crystal & space group & case & method & remark & result & expt. \\
\hline
Li5Al4 & P-3m1 & (10-10) surface, 3.8 Å film & PBE & - & work function Φ 2.02 eV & - \\
NbWN2I2 & No. 8 & two-dimensional crystal, 1L & PBE+D3(BJ) & doubtful: the cells may differ in a second way, such as a distortion that only some of them made, so their differences needn't come from the stated change & computed VBM–CBM gap 0.00 eV & - \\
MnNiAl2(110) surface & No. 123 & film thickness 5.9 Å & r2SCAN & doubtful & work function Φ 4.61 eV & - \\
TaVP2 & Imm2 & - & MACE-MPA-0 (machine-learned potential) & - & ΔHf -0.83 eV atom⁻¹ & - \\
SrGaAl2As & No. 156 & - & SevenNet-l3i5 (machine-learned potential) & - & frequency of the lowest Γ-point optical mode (negative values denote imaginary frequencies) 68.12 cm^-1 & - \\
Hf2GeSiO8 & No. 82 & - & PBEsol & - & conduction-band effective mass 1.22 mₑ & - \\
KSr2AsI2 & P-6m2 & (11-20) surface, 9.0 Å film & PBEsol & - & average distance from each atom to its closest neighbor 3.155 angstrom; distance between the top and bottom atomic planes of the slab 7.035 angstrom; min. internuclear distance 2.936 angstrom & - \\
A15 Ti3Ir & - & V_Ir[0] defect, 32-atom supercell & revTPSS & - & DOS within ~0.4 eV of EF 1.331 states/eV per atom & - \\
ZnIn2Te4 & No. 82 & - & r2SCAN & - & ΔHf -0.50 eV atom⁻¹ & - \\
YPtSb & F-43m & - & HSE06 & - & computed VBM–CBM gap 0.78 eV & band gap 0.16 eV (high-temperature resistivity) \\
In5AlN6 & No. 146 & Cu_i[0] defect, 24-atom host supercell, chemical potentials taken from the elemental phases & SevenNet-0 (machine-learned potential) & - & defect formation energy 2.65 eV & - \\
MoSeTe & No. 164 & two-dimensional crystal, 2 ML & PBE & - & E_vac − E_CBM 4.38 eV & - \\